In the lab, unstrained Co (P63/mmc) shows an ordered moment of 1.71 μB (powder, for Co).
Task: estimate the PW91 result for hcp Co (-1.6% equibiaxial strain in (0001)).
Answer: density of states within about 0.2 eV of the Fermi level 0.915 states/eV per atom, spin polarisation near the Fermi level -65.11 %, largest spin moment on one atom 1.558 μB and mean in-plane stress, positive in tension -8.424 GPa

Q: What does DFT-PBEsol give for MgFeO<sub>2</sub> (P4/mmm, No. 123)?
A: The density of states within about 0.2 eV of the Fermi level is 0.450 states/eV per atom, the mean Fermi velocity is 3.894 10⁵ m/s, the spin polarisation near the Fermi level is -59.04 % and the largest spin moment on one atom is 2.461 μB.

Q: What does DFT-PBEsol give for CoNiGeSi (P2<sub>1</sub>, No. 4) (+3% equibiaxial strain in (010))?
A: The density of states within about 0.2 eV of the Fermi level is 0.477 states/eV per atom, the energy relative to the unstrained cell is 17.34 meV/atom and the mean in-plane stress, positive in tension is 7.670 GPa.

Experiment gives NbN (Fm-3m) a plasma energy of 10.6 eV (film, ellipsometry), a plasma energy of 9.15 eV (film, Drude-Lorentz fit to a published dielectric function) and a plasma energy of 8.89 eV (film, Drude-Lorentz fit to a published dielectric function).
Task: estimate the DFT-PBEsol result for WC-type NbN (P-6m2, No. 187).
Answer: density of states within about 0.2 eV of the Fermi level 0.119 states/eV per atom, Drude plasma energy (mean over directions) 1.639 eV, Drude plasma energy (in the basal plane) 1.738 eV, Drude plasma energy (along c) 1.420 eV, resistivity times mean free path, ρλ (mean over directions) 58.73 10⁻¹⁶ Ω m² and resistivity times mean free path, ρλ (in the basal plane) 52.61 10⁻¹⁶ Ω m²

Task: estimate the revTPSS result for Si4Ge3C (P-43m) (remark: doubtful).
Answer: density of states within about 0.2 eV of the Fermi level 0.061 states/eV per atom

Task: estimate the DFT-r2SCAN result for Li<sub>2</sub>NbBiSe<sub>6</sub> (R-3, No. 148) (pressurized to 3 GPa).
Answer: density of states within about 0.2 eV of the Fermi level 0.497 states/eV per atom

Q: What does DFT-PBE give for a sheet of NiZnPCl?
A: The density of states within about 0.2 eV of the Fermi level is 0.653 states/eV per atom, the spin polarisation near the Fermi level is -71.18 % and the largest spin moment on one atom is 1.100 μB.

Task: estimate the DFT-PBE result for HfC<sub>2</sub> (P6/mmm, No. 191) (with the lattice vectors of HfB<sub>2</sub>).
Answer: density of states within about 0.2 eV of the Fermi level 0.304 states/eV per atom, mean Fermi velocity 8.014 10⁵ m/s, Drude plasma energy (mean over directions) 8.212 eV, Drude plasma energy (in the basal plane) 8.812 eV, Drude plasma energy (along c) 6.858 eV and resistivity times mean free path, ρλ (mean over directions) 7.021 10⁻¹⁶ Ω m²

Experimentally, HfN (Fm-3m) has a shear modulus of 202 GPa (cubic), a Young's modulus of 498 GPa (rock salt, orientation average from single-crystal elastic constants), a C11 of 679 GPa (rock salt) and a C12 of 119 GPa (rock salt).
Q: What does DFT-PBEsol give for B1 HfN?
A: The density of states within about 0.2 eV of the Fermi level is 0.299 states/eV per atom, the mean Fermi velocity is 11.08 10⁵ m/s, the shear modulus (Hill average) is 168.9 GPa, the Young's modulus (Hill average) is 425.2 GPa, the elastic constant C11 is 652.0 GPa and the elastic constant C12 is 114.7 GPa.

Q: What does DFT-r2SCAN give for TiFe<sub>3</sub>O<sub>6</sub> (R3, No. 146)?
A: The density of states within about 0.2 eV of the Fermi level is 0.349 states/eV per atom, the spin polarisation near the Fermi level is -100 % and the largest spin moment on one atom is 3.824 μB.

Task: estimate the DFT-PBE result for FeCoNi2B2 (Fmm2).
Answer: density of states within about 0.2 eV of the Fermi level 0.928 states/eV per atom, spin polarisation near the Fermi level -36.00 % and largest spin moment on one atom 1.834 μB

Task: estimate the DFT-PBEsol result for α-Ti (P6<sub>3</sub>/mmc, No. 194).
Answer: density of states within about 0.2 eV of the Fermi level 1.065 states/eV per atom and mean Fermi velocity 2.750 10⁵ m/s

Task: estimate the DFT (LDA) result for AlBP<sub>2</sub> (C2/m, No. 12).
Answer: density of states within about 0.2 eV of the Fermi level 0.072 states/eV per atom

Task: estimate the DFT-PBEsol result for CrCoAs (P4/nmm, No. 129) (+3% equibiaxial strain in (001)).
Answer: density of states within about 0.2 eV of the Fermi level 1.052 states/eV per atom, spin polarisation near the Fermi level 63.65 % and largest spin moment on one atom 2.151 μB

Q: What does BLYP give for ZrNb2N3 (Immm) (-2.4% biaxial strain in the (100) plane)?
A: The density of states within about 0.2 eV of the Fermi level is 0.391 states/eV per atom, the energy relative to the unstrained cell is 21.70 meV/atom and the mean in-plane stress, positive in tension is -12.08 GPa.

Task: estimate the rev-vdW-DF2 result for Hf<sub>3</sub>TiCN<sub>3</sub> (P4mm, No. 99) (+2% (110) biaxial strain, out-of-plane dimension fixed).
Answer: density of states within about 0.2 eV of the Fermi level 0.312 states/eV per atom

Q: What does DFT-PBEsol give for TiRu<sub>2</sub>Ir (P4/mmm, No. 123)?
A: The density of states within about 0.2 eV of the Fermi level is 1.110 states/eV per atom and the mean Fermi velocity is 3.435 10⁵ m/s.

Q: What does DFT-PBE give for Bi<sub>2</sub>RuFeO<sub>6</sub> (R3, No. 146)?
A: The density of states within about 0.2 eV of the Fermi level is 0.578 states/eV per atom, the spin polarisation near the Fermi level is -23.90 % and the largest spin moment on one atom is 3.756 μB.

Q: What does AM05 give for BSi<sub>2</sub>N (Pmm2, No. 25)?
A: The density of states within about 0.2 eV of the Fermi level is 0.181 states/eV per atom and the mean Fermi velocity is 8.173 10⁵ m/s.

Task: estimate the DFT-r2SCAN result for CaCeRu<sub>2</sub>O<sub>6</sub> (R32, No. 155) (pressurized to 2 GPa).
Answer: density of states within about 0.2 eV of the Fermi level 0.457 states/eV per atom, spin polarisation near the Fermi level -99.76 % and largest spin moment on one atom 0.924 μB

Task: estimate the DFT-PBE result for NaPb (R-3m).
Answer: density of states within about 0.2 eV of the Fermi level 0.598 states/eV per atom and mean Fermi velocity 7.614 10⁵ m/s

Q: What does DFT-PBEsol give for AgIn<sub>2</sub>Sn<sub>2</sub> (I4/mmm, No. 139) (uniaxial [110] strain of -1%)?
A: The density of states within about 0.2 eV of the Fermi level is 0.412 states/eV per atom and the uniaxial stress, positive in tension is -0.315 GPa.

Task: estimate the PW91 result for HfZr<sub>2</sub>TiN<sub>4</sub> (Pmm2, No. 25) (uniaxial [100] strain of -1.5%).
Answer: density of states within about 0.2 eV of the Fermi level 0.373 states/eV per atom

Q: What does PBE+D3(BJ) give for InGaAl2Se6 (R3) (remark: doubtful)?
A: The density of states within about 0.2 eV of the Fermi level is 0.012 states/eV per atom.